Simulation summary

HfZrC2 (P4/mmm), (110) surface, 9.4 Å film by DFT-LDA -> DOS within ~0.2 eV of E_F 0.183 states/eV per atom
In3Cu5O4 (P2), (100) surface, 9.0 Å film by PW91 -> WF 3.75 eV
LaTh3Zn2 (Fmm2), neutral Zn vacancy, 24-atom cell by r²SCAN+D3(BJ) -> DOS within ~0.4 eV of E_F 1.081 states/eV per atom
Fe2O3 (R-3c), (0001) surface, 4.4 Å film by r²SCAN+rVV10 -> DOS within ~0.2 eV of E_F 0.480 states/eV per atom, spin polarisation of the electronic states near the Fermi level -98.12 %, max. atomic spin moment m_s 3.236 μB
cubic Mg3ZnSeS3 (Pm-3m) by DFT (PBEsol) -> ρ 3.676 g/cm3, mean nearest-neighbor separation 2.606 angstrom, unit-cell edge length a 5.212 angstrom, average distance from S to its 6 nearest neighbors 2.606 angstrom, average distance from Se to its 6 nearest neighbors 2.606 angstrom
monoclinic Sn4S5Se3 (Pm), freestanding sheet, 1 ML by HSE06@PBE -> theoretical electronic band gap 1.70 eV; vs observed: bulk SnS1.25Se0.75 (alloy, P-3m1): optical gap = 1.71 eV (300 K, piezoreflectance)
trigonal Mg3CdZn2O6 (P3m1) by MACE-MPA-0 (machine-learned potential) -> isotropic shear modulus μ (Hill approximation) 37.24 GPa, Hill Young's modulus E_H 100.6 GPa, elastic constant C11 164.3 GPa, elastic constant C12 89.03 GPa, elastic constant C13 81.32 GPa, elastic constant C33 175.3 GPa
orthorhombic CrOCl (chromium(III) oxide chloride) (Pmmn), freestanding sheet, 2-layer by rev-vdW-DF2 -> max. atomic spin moment m_s 2.832 μB